The neutral point defect V<sub>Te</sub> in ZrTeSe<sub>4</sub> (C2/m) (36-atom simulation cell) was studied in HSE12 (remark: doubtful: the cell, or its vacuum, may be too small for this result), where its calculated largest energy gap near the Fermi level equals 1.242 eV and its calculated gap between the highest occupied and lowest unoccupied levels equals 1.242 eV.

Ca<sub>4</sub>Te<sub>3</sub>Se (Pm-3m) was studied in HISS, where its calculated largest energy gap near the Fermi level equals 2.821 eV and its calculated gap between the highest occupied and lowest unoccupied levels equals 2.821 eV.

Within PBE0, the point defect Br<sub>I</sub> (site 2 of 2) in GaNa<sub>2</sub>I<sub>3</sub> (Immm) (substitution level 1/27) is found to have a calculated largest energy gap near the Fermi level of 3.927 eV and a calculated gap between the highest occupied and lowest unoccupied levels of 3.927 eV.

ZrSrTeO<sub>6</sub> (P312) was studied in rSCAN, where its calculated largest energy gap near the Fermi level equals 3.349 eV and its calculated gap between the highest occupied and lowest unoccupied levels equals 3.349 eV.

The neutral point defect Na<sub>Ga</sub> in GaNa<sub>3</sub>I<sub>4</sub> (I4/mmm) (32-atom simulation cell) was studied in rVV10, where its calculated largest energy gap near the Fermi level equals 2.182 eV and its calculated gap between the highest occupied and lowest unoccupied levels equals 2.182 eV.

Within GW (G₀W₀@r2SCAN), the point defect Zn<sub>Na</sub> (site 2 of 2) in LiNa<sub>3</sub>I<sub>4</sub> (Cmmm) (substitution level 1/12) is found to have a calculated largest energy gap near the Fermi level of 2.316 eV and a calculated gap between the highest occupied and lowest unoccupied levels of 1.702 eV.

Within HSE06, the point defect Ni<sub>Ge</sub> in GeS<sub>2</sub> (I-42d) (substitution level 1/10) is found to have a calculated largest energy gap near the Fermi level of 1.792 eV, a calculated gap between the highest occupied and lowest unoccupied levels of 0.971 eV, a net μ<sub>spin</sub> per cell of 2 μB and a maximum atom-resolved spin moment of 1.063 μB. When undoped GeS2 (amorphous) is measured, the optical gap is 3.15 eV.

The point defect Se<sub>O</sub> in quartz-type GeO<sub>2</sub> (4.17% Se-doped) was studied in HISS, where its calculated largest energy gap near the Fermi level equals 4.390 eV and its calculated gap between the highest occupied and lowest unoccupied levels equals 4.390 eV. When undoped GeO2 (hexagonal, quartz type, P3121) is measured, the band gap is 6.6 eV.

Within r2SCAN+rVV10, the point defect Ge<sub>In</sub> in Ga<sub>5</sub>InS<sub>6</sub> (P3m1) (substitution level 1/4) (remark: doubtful: the moment doesn't fit the electron count, so bands are partly filled on this k-mesh) is found to have a calculated largest energy gap near the Fermi level of 0.808 eV and a calculated gap between the highest occupied and lowest unoccupied levels of 0.000 eV.

ZrHf<sub>2</sub>S<sub>4</sub>Se<sub>2</sub> (P3m1) was studied in LDA, where its calculated largest energy gap near the Fermi level equals 0.482 eV and its calculated gap between the highest occupied and lowest unoccupied levels equals 0.482 eV.

Within DD-RSH-CAM, a neutral N vacancy (site 5 of 5) in GaAl4N5 (Cm) (50-atom cell) is found to have a calculated largest energy gap near the Fermi level of 3.018 eV, a calculated gap between the highest occupied and lowest unoccupied levels of 1.148 eV, a net μ<sub>spin</sub> per cell of 1 μB and a maximum atom-resolved spin moment of 0.052 μB.

AuRbF<sub>6</sub> (R-3) was studied in PBEsol+D3(BJ), where its calculated largest energy gap near the Fermi level equals 2.456 eV and its calculated gap between the highest occupied and lowest unoccupied levels equals 2.456 eV.

The point defect Hf<sub>Hg</sub> in zinc-blende HgSe (substitution level 1/16) was studied in HISS, where its calculated largest energy gap near the Fermi level equals 0.347 eV and its calculated gap between the highest occupied and lowest unoccupied levels equals 0.000 eV. In the lab, undoped HgSe (F-43m) shows a band gap of 0.0 eV (zero-gap material).

Within HSE06, the point defect Pb<sub>Si</sub> in MgSiO<sub>3</sub> post-perovskite (25% Pb-doped) is found to have a calculated largest energy gap near the Fermi level of 3.035 eV and a calculated gap between the highest occupied and lowest unoccupied levels of 2.731 eV. Measurements on undoped MgSiO3 (enstatite, Pbca) find a band gap of 8.8 eV (300 K, normal-incidence specular reflectance).

The point defect In<sub>Ta</sub> in B-Ta<sub>2</sub>O<sub>5</sub> (substitution level 1/8) was studied in r2SCAN, where its calculated largest energy gap near the Fermi level equals 2.395 eV and its calculated gap between the highest occupied and lowest unoccupied levels equals 0.634 eV. Measurements on undoped Ta2O5 (phase not stated) find a band gap of 3.9 eV.

I substituting for Br (3-fold site) in Cs3Li2Br5 (Cm) (1 in 15) was studied in GW (G₀W₀@r2SCAN), where its calculated largest energy gap near the Fermi level equals 6.217 eV and its calculated gap between the highest occupied and lowest unoccupied levels equals 6.217 eV.

Se substituting for I in FrICl2 (R-3m) (1 in 8) was studied in HSE06, where its calculated largest energy gap near the Fermi level equals 1.593 eV, its net μ<sub>spin</sub> per cell equals 1 μB and its maximum atom-resolved spin moment equals 0.504 μB.

A neutral H interstitial in LiYB4H16 (P-42m) (44-atom cell) was studied in GW (G₀W₀@r2SCAN), where its calculated largest energy gap near the Fermi level equals 5.028 eV and its calculated gap between the highest occupied and lowest unoccupied levels equals 5.028 eV.

SrAl2Se2Te2 (Cccm) was studied in HSE06, where its calculated largest energy gap near the Fermi level equals 2.907 eV and its calculated gap between the highest occupied and lowest unoccupied levels equals 2.907 eV.

The neutral point defect V<sub>O</sub> (site 3 of 5) in Cd<sub>5</sub>B<sub>3</sub>O<sub>9</sub>Cl (Cm) (36-atom simulation cell) was studied in evGW@r2SCAN, where its calculated largest energy gap near the Fermi level equals 3.524 eV and its calculated gap between the highest occupied and lowest unoccupied levels equals 3.524 eV.

Within HSE06, a neutral Cd vacancy (site 1 of 2) in Cd2AlBiO6 (R3) (40-atom cell) is found to have a calculated largest energy gap near the Fermi level of 1.482 eV, a calculated gap between the highest occupied and lowest unoccupied levels of 0.276 eV, a net μ<sub>spin</sub> per cell of 2 μB and a maximum atom-resolved spin moment of 0.342 μB.

Within HSE06, a rhodium-on-nickel substitution (Rh(Ni)) in BaNiO2 (Cmcm) (1 out of 8) is found to have a calculated largest energy gap near the Fermi level of 1.841 eV, a calculated gap between the highest occupied and lowest unoccupied levels of 1.841 eV, a net μ<sub>spin</sub> per cell of 1 μB and a maximum atom-resolved spin moment of 0.562 μB.

Cu substituting for Zn (site 1 of 2) in Zn2GeO4 (R-3) (1 in 12) was studied in r2SCAN, where its calculated largest energy gap near the Fermi level equals 0.942 eV and its calculated gap between the highest occupied and lowest unoccupied levels equals 0.942 eV. As measured, undoped Zn2GeO4 (willemite, R-3) has a band gap of 4.6 eV.

Within HSE06, the neutral point defect V<sub>Se</sub> (next to 4 Mg) in Zn<sub>3</sub>Mg<sub>2</sub>SSe<sub>4</sub> (R3m) (40-atom simulation cell) is found to have a calculated largest energy gap near the Fermi level of 1.943 eV and a calculated gap between the highest occupied and lowest unoccupied levels of 1.943 eV.

Within PBEsol+SOC, ceria (CeO2) (Fm-3m) is found to have a calculated largest energy gap near the Fermi level of 1.868 eV and a calculated gap between the highest occupied and lowest unoccupied levels of 1.868 eV. In experiments on it, the band gap is 3.2 eV (cubic).

Cs2CuBrCl6 (I4/mmm) was studied in HSE06, where its calculated largest energy gap near the Fermi level equals 1.579 eV and its calculated gap between the highest occupied and lowest unoccupied levels equals 1.469 eV.

The neutral point defect V<sub>Te</sub> in Al<sub>2</sub>SrTe<sub>4</sub> (I422) (28-atom simulation cell) was studied in PBEsol, where its calculated largest energy gap near the Fermi level equals 1.290 eV and its calculated gap between the highest occupied and lowest unoccupied levels equals 1.290 eV.

Within HSE06, chalcopyrite CuBSe<sub>2</sub> is found to have a calculated largest energy gap near the Fermi level of 2.418 eV and a calculated gap between the highest occupied and lowest unoccupied levels of 2.418 eV.

Within rSCAN, the neutral point defect Ga<sub>i</sub> in Al<sub>6</sub>GaBN<sub>8</sub> (F-43m) (32-atom simulation cell) is found to have a calculated largest energy gap near the Fermi level of 2.402 eV and a calculated gap between the highest occupied and lowest unoccupied levels of 0.000 eV.

Al<sub>2</sub>Ga<sub>4</sub>N<sub>3</sub>P<sub>3</sub> (P2) was studied in HSE06 (remark: doubtful: the cell isn't fully relaxed), where its calculated largest energy gap near the Fermi level equals 0.381 eV and its calculated gap between the highest occupied and lowest unoccupied levels equals 0.381 eV.

Within PBEsol+D3, the point defect P<sub>Se</sub> (site 4 of 4) in SnSSe (P3m1) (8.33% P-doped) (remark: doubtful: the moment doesn't fit the electron count, so bands are partly filled on this k-mesh) is found to have a calculated largest energy gap near the Fermi level of 0.213 eV and a calculated gap between the highest occupied and lowest unoccupied levels of 0.000 eV. In experiments on SnSSe (alloy, P-3m1), the band gap is 1.59 eV (nanostructure, diffuse reflectance).

Ag<sub>2</sub>ScMgF<sub>7</sub> (Imm2) was studied in rev-vdW-DF2, where its calculated largest energy gap near the Fermi level equals 1.941 eV and its calculated gap between the highest occupied and lowest unoccupied levels equals 1.941 eV.